Computed values

CaMg2SbAs (P3m1) / r2SCAN and r2SCAN+rVV10 / static dielectric constant: 14.5
orthoenstatite-type MgGeO₃ / r2SCAN / static dielectric constant: 7.8 [experiment: static permittivity 6.8 (polycrystal, microwave dielectric measurement)]
Cu₂GeO₃ (Cc) / r2SCAN / static dielectric constant: 10.6
BaMnS₂O₈ (R3̄) / r2SCAN+U and HSE06 / static dielectric constant: 8.2
Sr2SiSe4 (Ama2) / r2SCAN and r2SCAN+rVV10 / static dielectric constant: 10.5
Ba2PdHfO6 (Fm-3m) / r2SCAN / static dielectric constant: 23.2
Bi₂Ba₄O (I4mm) / r2SCAN and r2SCAN+rVV10 / static dielectric constant: 22.3
ZnGeF₆ (R3̄) / r2SCAN / static dielectric constant: 6.0
LiUO2(PO4)·4H2O (P4/n) / r2SCAN and r2SCAN+rVV10 / static dielectric constant: 6.1
C₄H₈BNaO₄ (C2/c) / r2SCAN and r2SCAN+rVV10 / static dielectric constant: 3.3
ludwigite Ni₅SnO₁₀B₂ / r2SCAN+U and HSE06 / static dielectric constant: 8.5
CH₄LiN₃ (P2₁/c) / r2SCAN and r2SCAN+rVV10 / static dielectric constant: 4.5
GeTe₂O₆ (P2₁/c) / r2SCAN / static dielectric constant: 8.3
NASICON-type AgZr₂P₃O₁₂ / r2SCAN / static dielectric constant: 13.4
CdSe (R3m) / r2SCAN and r2SCAN+rVV10 / static dielectric constant: 9.7 [experiment: CdSe (hexagonal, P63mc): static permittivity 10.2]
Ca3Cr2O8 (C2) / r2SCAN+U and HSE06 / static dielectric constant: 22.3
K₃GeSe₃ (C2/m) / r2SCAN and r2SCAN+rVV10 / static dielectric constant: 7.9
ThP₂S₆ (P4₂/m) / r2SCAN and r2SCAN+rVV10 / static dielectric constant: 8.0
AlGaMgTe₄ (I4̄) / r2SCAN and r2SCAN+rVV10 / static dielectric constant: 9.5
CaAu2S2 (I41/amd) / r2SCAN / static dielectric constant: 16.5
AgLaSeS (R3̄m) / r2SCAN and r2SCAN+rVV10 / static dielectric constant: 17.1
AlInFeF₆ (C2) / r2SCAN+U and HSE06 / static dielectric constant: 12.5
La2Pd2O7 (Fd-3m) / r2SCAN / static dielectric constant: 19.1
IrBiSe (P2₁3) / r2SCAN / static dielectric constant: 27.5